DFT results

Na2MnP2O7 (P-1), Cd substituting for Na (5-fold site), 1 in 8 / HSE06 / lattice constant a 5.379 Å / b-axis lattice constant 6.648 Å / c-axis length 9.536 Å / average distance from the impurity site to the 5 nearest atoms 2.568 Å / change in average atomic volume 1.683 %
IrSn (P-3m1), Sn-site Na (Na_Sn), 1-in-18 replacement / r2SCAN / lattice constant a 3.986 Å / c-axis length 5.652 Å / average distance from the impurity site to the 6 nearest atoms 2.861 Å / change in average atomic volume 0.166 %
Mo4Nb3 (R3m) / r2SCAN / lattice constant a 4.530 Å / c-axis length 19.53 Å
Ba2InOSr (P4/mmm), Ba-site Rb (Rb_Ba), 1-in-12 replacement / r2SCAN / lattice constant a 5.613 Å / c-axis length 5.056 Å / average distance from the impurity site to the 2 nearest atoms 2.956 Å / change in average atomic volume 0.538 %
Fe3Mn2Ni3 (P4mm), Ni-site Pd (Pd_Ni) (next to 4 Fe, 4 Mn and 4 Ni), 1-in-12 replacement / PBEsol (remark: doubtful) / lattice constant a 3.505 Å / c-axis length 7.037 Å / average distance from the impurity site to the 12 nearest atoms 2.537 Å / change in average atomic volume 1.908 %
Sr2GeO4 (Fddd) / HSE06 / lattice constant a 6.584 Å / b-axis lattice constant 10.51 Å / c-axis length 13.05 Å / density 4.587 g cm⁻³ / ⟨dNN⟩ 1.968 Å / mean bond length at the Ge site for 4-fold coordination 1.763 Å
Cu3S4Sb (Pmn21), Cu-site Pt (Pt_Cu) (site 1 of 2), 1-in-12 replacement / r2SCAN / lattice constant a 7.607 Å / b-axis lattice constant 6.509 Å / c-axis length 6.312 Å / average distance from the impurity site to the 4 nearest atoms 2.328 Å / change in average atomic volume 0.935 %
Ir2TaTi (P4/mmm) / r2SCAN / lattice constant a 2.915 Å / c-axis length 7.214 Å / density 16.62 g cm⁻³ / ⟨dNN⟩ 2.686 Å / separation of the closest pair of atoms 2.631 Å
GeS2 (Pc) / PBEsol / lattice constant a 6.796 Å / b-axis lattice constant 22.56 Å / c-axis length 6.796 Å / cell angle beta (conventional cell) 107.4 °
Zn2TiO4 (P4322), B substituting for Zn (4-fold site), 1 in 8 / r2SCAN / lattice constant a 5.892 Å / c-axis length 8.303 Å / average distance from the impurity site to the 4 nearest atoms 1.536 Å / change in average atomic volume -4.446 %
CoFe4 (P-3m1), Fe-site Ni (Ni_Fe) (site 3 of 4), doped with 4.17% nickel / r2SCAN / lattice constant a 2.433 Å / c-axis length 19.31 Å / change in average atomic volume 0.199 %
AgCo3Ir2 (Pmm2) / PBEsol / lattice constant a 2.652 Å / b-axis lattice constant 3.641 Å / c-axis length 7.943 Å / density 14.48 g cm⁻³ / ⟨dNN⟩ 2.526 Å / mean bond length at the Ag site for 12-fold coordination 2.666 Å
O4SiZn2 (I-42d), Si-site Ti (Ti_Si), 1-in-4 replacement / r2SCAN / lattice constant a 7.034 Å / c-axis length 6.565 Å / average distance from the impurity site to the 4 nearest atoms 1.820 Å / change in average atomic volume 2.537 %
BaGe2Rh2 (I4/mmm) / r2SCAN / lattice constant a 4.187 Å / c-axis length 12.19 Å
BiIn2LaSe4 (P2/m), Se-site As (As_Se) (next to 2 Bi, 3 In and 1 La), 1-in-16 replacement / r2SCAN / lattice constant a 7.505 Å / b-axis lattice constant 4.310 Å / c-axis length 7.850 Å / average distance from the impurity site to the 6 nearest atoms 3.053 Å / change in average atomic volume -1.588 %
Pd3Ni, (0001) film, about 9 Å thick / PBEsol / lattice constant a 5.367 Å / ⟨dNN⟩ 2.624 Å / thickness t measured between outermost atomic centres 6.611 Å
CuSiO3 (Pmma) / r²SCAN+rVV10 (remark: not the ground state) / lattice constant a 8.563 Å / b-axis lattice constant 2.831 Å / c-axis length 4.621 Å; vs experiment: a = 8.774, b = 2.833, c = 4.636 Å (orthorhombic, CuGeO3 type, powder, standard setting, X-ray diffraction, on the paper's own axes)
CuGeNi6 (P-6m2) / PBEsol / lattice constant a 4.966 Å / c-axis length 4.036 Å
Sr2AgSn5 (I4mm), Ga substituting for Sn (8-fold site), 1 in 20 / r2SCAN / lattice constant a 6.590 Å / c-axis length 10.93 Å / average distance from the impurity site to the 8 nearest atoms 3.126 Å / change in average atomic volume -0.518 %
Co2CuSn2 (Pmma), Sn-site Al (Al_Sn) (6-fold site), doped with 12.5% aluminum / PBEsol / lattice constant a 5.147 Å / b-axis lattice constant 4.026 Å / c-axis length 7.040 Å / average distance from the impurity site to the 6 nearest atoms 2.492 Å / change in average atomic volume -1.876 %
Ge4InPd3Sr2 (C222), Ge-site Sb (Sb_Ge) (site 2 of 3), 1-in-12 replacement / r2SCAN / lattice constant a 6.205 Å / b-axis lattice constant 6.233 Å / c-axis length 10.87 Å / average distance from the impurity site to the 4 nearest atoms 2.657 Å / change in average atomic volume 1.671 %
AgAlSe4Zn2 (I-42m) / HSE06 / lattice constant a 5.839 Å / c-axis length 11.24 Å
L12 FeNi3, Ni-site Sn (Sn_Ni), 1-in-24 replacement / r2SCAN / lattice constant a 3.547 Å / average distance from the impurity site to the 12 nearest atoms 2.595 Å / change in average atomic volume 2.880 %
AuPSe4 (P-1), P-site As (As_P), 1-in-6 replacement / r²SCAN+D3(BJ) / lattice constant a 6.011 Å / b-axis lattice constant 7.326 Å / c-axis length 8.082 Å / average distance from the impurity site to the 4 nearest atoms 2.333 Å / change in average atomic volume 0.409 %
Ag3NiPd2Sn2 (Pm), Pd-site Au (Au_Pd) (site 2 of 2), 1-in-8 replacement / r2SCAN / lattice constant a 4.995 Å / b-axis lattice constant 4.616 Å / c-axis length 5.829 Å / average distance from the impurity site to the 12 nearest atoms 2.917 Å / change in average atomic volume 0.839 %
AlSY3 (R-3m) / r2SCAN / lattice constant a 7.248 Å / c-axis length 8.887 Å / density 4.014 g cm⁻³ / ⟨dNN⟩ 2.776 Å / mean bond length at the S site for 6-fold coordination 2.563 Å
Au4Mg3Y2 (P-3m1) / r2SCAN / lattice constant a 4.692 Å / c-axis length 9.936 Å / density 9.104 g cm⁻³ / ⟨dNN⟩ 2.830 Å / separation of the closest pair of atoms 2.771 Å
CaO3Ti (R-3), O-site N (N_O), 1-in-24 replacement / HSE06 / lattice constant a 5.275 Å / c-axis length 15.10 Å / d_avg (doped site to nearest atom) 1.977 Å / change in average atomic volume 0.682 %
Cs2Hg3S8Sn2 (P-1), Hg-site Ga (Ga_Hg) (3-fold site), 1-in-6 replacement / PBEsol / lattice constant a 6.790 Å / b-axis lattice constant 7.854 Å / c-axis length 9.247 Å / average distance from the impurity site to the 3 nearest atoms 2.283 Å / change in average atomic volume -0.611 %
BiPd2 (P-62m), Pd-site Ni (Ni_Pd) (13-fold site), 1-in-18 replacement / r2SCAN / lattice constant a 7.683 Å / c-axis length 3.292 Å / average distance from the impurity site to the 13 nearest atoms 3.027 Å / change in average atomic volume -0.586 %
Al3NiRhRu (P4mm) / r2SCAN / lattice constant a 2.980 Å / c-axis length 8.635 Å
ErPdSb (F-43m), Pd-site Au (Au_Pd), 1-in-8 replacement / PBEsol / lattice constant a 6.531 Å / average distance from the impurity site to the 8 nearest atoms 2.874 Å / change in average atomic volume 0.887 %